LiMgPdSn (F-43m): calculated and measured properties

Volume. Calculations give 16.58 Å³/atom with PET-OMAD-S (machine-learned potential), 16.85 Å³/atom with HSE06, 16.85 Å³/atom with r2SCAN, 16.6 Å³/atom with revTPSS, 17.25 Å³/atom with MACE-MPA-0 (machine-learned potential), 17.15 Å³/atom with vdW-DF-cx, 16.6 Å³/atom with PBEsol, 17.45 Å³/atom with optB88-vdW, 17.3 Å³/atom with PBE, 16.77 Å³/atom with HISS, 16.67 Å³/atom with r2SCAN+rVV10, 16.83 Å³/atom with PET-MAD-S 1.6 (machine-learned potential), 16.02 Å³/atom with LDA and 16.55 Å³/atom with OFR2. In the lab it is 16.54 Å³/atom (diffraction).

Lattice constant a. Calculations give 6.456 Å with r2SCAN and 6.427 Å with PBEsol. In the lab it is 6.42 Å (diffraction) and 6.412 Å (powder X-ray diffraction).